- ordered HfS$_{0.5}$Se$_{1.5}$, two-dimensional (2D) nanosheet: MS2 (remark: doubtful: it includes the strain energy of another functional's geometry) E$_{f}$ -1.43 eV per atom
- Ru (elemental ruthenium): PET-OMAD-S (machine-learned potential) atomic volume 13.3 A^3/atom; vs experiment: volume 13.57 Å³/atom (diffraction)